Simulation summary

PZT 50/50 (Pb₂ZrTiO₆) (Amm2, orthorhombic) / PBEsol / a-axis length: 4.013 angstrom / cell length b: 7.999 angstrom / lattice constant c: 8.373 angstrom / crystallographic density Dx: 8.026 g/cm^3 / average nearest-neighbor distance ⟨dNN⟩: 2.035 angstrom / Pb–neighbour distance averaged over the 8 closest atoms: 2.695 angstrom
KBe₂BO₃F₂ (R32, rhombohedral), F-site S, 1 out of 8 / PBEsol / a-axis length: 4.434 angstrom / lattice constant c: 19.78 angstrom / mean distance between the dopant and the closest atom: 2.077 angstrom / lattice volume change on a per-atom basis: 5.282 %
In3GaTe2Se2 (P3m1) / PBE+D3(BJ) / a-axis length: 4.104 angstrom / lattice constant c: 16.89 angstrom
ordered Ga₀.₅Al₀.₅ (R3̄m, rhombohedral) / PBE / a-axis length: 2.914 angstrom / lattice constant c: 14.26 angstrom
ordered GaAs₀.₄Sb₀.₆ (Cm, monoclinic), Sb-site Te (site 2 of 3), 1 out of 9 / PBEsol / a-axis length: 7.353 angstrom / cell length b: 4.230 angstrom / lattice constant c: 17.30 angstrom / mean distance between the dopant and its 4 nearest neighbours: 2.715 angstrom / lattice volume change on a per-atom basis: 0.996 %
silver lead oxide (Ag₅Pb₂O₆) (P3̄1m, trigonal) / PBEsol / a-axis length: 5.914 angstrom / lattice constant c: 6.427 angstrom [experiment: a = 5.932, c = 6.41 Å (hexagonal layered, Kagome silver layers, powder, diffraction)]
GeSi3O8 (Cmmm), Sb substituting for Si (site 2 of 2), 16.7% Sb / PBEsol / a-axis length: 6.132 angstrom / cell length b: 6.245 angstrom / lattice constant c: 5.628 angstrom / mean distance between the dopant and its 6 nearest neighbours: 2.040 angstrom / lattice volume change on a per-atom basis: 8.970 %
ordered ZnS₀.₅Te₀.₅ (P4̄m2, tetragonal) / PBE / a-axis length: 4.114 angstrom / lattice constant c: 5.783 angstrom
ordered ZrS₁.₅Se₀.₅ (P3m1, trigonal) / PBE+D3(BJ) / a-axis length: 3.665 angstrom / lattice constant c: 11.75 angstrom
IrRu2NiGe2 (P-4m2) / PBE / a-axis length: 3.700 angstrom / lattice constant c: 6.232 angstrom / crystallographic density Dx: 11.65 g/cm^3 / average nearest-neighbor distance ⟨dNN⟩: 2.449 angstrom / shortest interatomic distance: 2.413 angstrom
Mn₃Ni₃AsP₂ (P6̄, hexagonal), P-site Bi (next to 6 Mn and 3 Ni), dopant: Bi, 16.7% / PBEsol / a-axis length: 5.988 angstrom / lattice constant c: 3.477 angstrom / mean distance between the dopant and its 9 nearest neighbours: 2.591 angstrom / lattice volume change on a per-atom basis: 5.245 %
TaSiC₂ (P3m1, trigonal), C-site P (next to 3 Si and 1 Ta), dopant: P, 25% / PBEsol / a-axis length: 3.275 angstrom / lattice constant c: 5.884 angstrom / mean distance between the dopant and its 4 nearest neighbours: 2.276 angstrom / lattice volume change on a per-atom basis: 12.06 %
GeSc₂Se₂Te₂ (Imm2, orthorhombic) / LDA / a-axis length: 5.537 angstrom / cell length b: 5.631 angstrom / lattice constant c: 11.02 angstrom / crystallographic density Dx: 5.564 g/cm^3 / average nearest-neighbor distance ⟨dNN⟩: 2.669 angstrom / shortest interatomic distance: 2.582 angstrom
CuAu-ordered Ga₀.₅Al₀.₅As, As-site Ge, 1 out of 16 / PBE / a-axis length: 4.072 angstrom / lattice constant c: 5.753 angstrom / mean distance between the dopant and its 4 nearest neighbours: 2.467 angstrom / lattice volume change on a per-atom basis: 0.277 %
silicon carbide (SiC) (Imm2, orthorhombic), (110) biaxial strain, ε∥ = +2.25% / PBE / a-axis length: 3.078 angstrom / cell length b: 3.166 angstrom / lattice constant c: 4.478 angstrom
Sc2O3 (R-3c), Pb substituting for Sc, 6.25% Pb / PBE / a-axis length: 5.404 angstrom / lattice constant c: 14.40 angstrom / mean distance between the dopant and its 6 nearest neighbours: 2.352 angstrom / lattice volume change on a per-atom basis: 2.148 %
CaPd5 (P6/mmm), Cd substituting for Ca, 1 in 6 / PBEsol / a-axis length: 5.230 angstrom / lattice constant c: 4.403 angstrom / mean distance between the dopant and its 18 nearest neighbours: 3.254 angstrom / lattice volume change on a per-atom basis: -0.592 %
iron palladium (FePd) (P6₃/mmc, hexagonal) / PBEsol / a-axis length: 2.683 angstrom / lattice constant c: 8.503 angstrom / crystallographic density Dx: 10.16 g/cm^3 / average nearest-neighbor distance ⟨dNN⟩: 2.630 angstrom / shortest interatomic distance: 2.630 angstrom
ordered Ge₀.₇₅Si₀.₂₅ (P1, triclinic), Ge-site Ga (site 1 of 9), 1 out of 18 / r2SCAN / a-axis length: 3.972 angstrom / cell length b: 6.840 angstrom / lattice constant c: 10.52 angstrom / mean distance between the dopant and its 4 nearest neighbours: 2.408 angstrom / lattice volume change on a per-atom basis: 0.167 %
Zn₆S₅Se (P3m1, trigonal) / r2SCAN / a-axis length: 3.838 angstrom / lattice constant c: 18.90 angstrom
hafnium titanium nitride (Hf₂TiN₃) (C2/m, monoclinic), N-site Cl (site 2 of 2), 1 out of 15 / PBEsol / a-axis length: 5.463 angstrom / cell length b: 9.423 angstrom / lattice constant c: 3.179 angstrom / mean distance between the dopant and its 6 nearest neighbours: 2.446 angstrom / lattice volume change on a per-atom basis: 3.110 %
In₆P₂As₃Sb (Cm, monoclinic) / r2SCAN / a-axis length: 18.80 angstrom / cell length b: 4.325 angstrom / lattice constant c: 8.665 angstrom / crystallographic density Dx: 5.316 g/cm^3 / average nearest-neighbor distance ⟨dNN⟩: 2.610 angstrom / angle between the a and c axes of the conventional cell: 103.3 deg
magnesium scandium aluminum oxide (MgScAlO₄) (R3m, rhombohedral), Al-site Sn, +0.5% biaxial strain in the (0001) plane (indexed on the ordered cell), 1 in 4 / PBE / a-axis length: 3.285 angstrom / lattice constant c: 25.73 angstrom / mean distance between the dopant and its 5 nearest neighbours: 2.102 angstrom / lattice volume change on a per-atom basis: 3.078 %
ordered PbSe₀.₅S₀.₅, ultrathin sheet / PBE / a-axis length: 4.005 angstrom / average nearest-neighbor distance ⟨dNN⟩: 2.723 angstrom / thickness t measured between outermost atomic centres: 1.583 angstrom / Se–neighbour distance averaged over the 3 closest atoms: 2.810 angstrom / S–neighbour distance averaged over the 3 closest atoms: 2.699 angstrom